Computed values

## BN in P-6m2, sheet, 5 layers
SCAN results
electron affinity (EA): 1.18 eV
lab value: BN (cubic, F-43m): electron affinity = -0.3 eV

## orthorhombic Ta2O5(010) surface in No. 59, t_film = 19.5 Å
HSE06@PBE results
electron affinity (EA): 4.02 eV
lab value: Ta2O5 (phase not stated): electron affinity = 3.3 eV

## NaTlGeF6 in F-43m, (110) surface, 8.8 Å film
PBEsol results
electron affinity (EA): 2.39 eV

## gamma-InSe in No. 160, two-dimensional (2D) nanosheet, layer count 1
PBE+D3(BJ) results
electron affinity (EA): 4.37 eV
lab value: InSe (layered, R3m): electron affinity = 4.45 eV (few layers)

## monoclinic WMoSe4 in No. 12, two-dimensional (2D) nanosheet, N = 2 layers
PBE+D3(BJ) results
electron affinity (EA): 3.83 eV

## AlAs(110) surface, t_film = 8.1 Å
PBE0@PBE results
electron affinity (EA): 3.69 eV
lab value: AlAs (F-43m): electron affinity = 3.5 eV (approximate value)

## orthorhombic SnSi(100) surface in No. 51, 8.4 Å thick hydrogen-passivated film
PBE results
electron affinity (EA): 3.52 eV

## 2H-SnS2 in No. 164, two-dimensional (2D) nanosheet, N = 3 layers
HSE06 results
electron affinity (EA): 4.97 eV
lab value: SnS2 (P-3m1): electron affinity = 4.16 eV (single crystal, 300 K, slight surface contamination, possible band bending, XPS and IPES)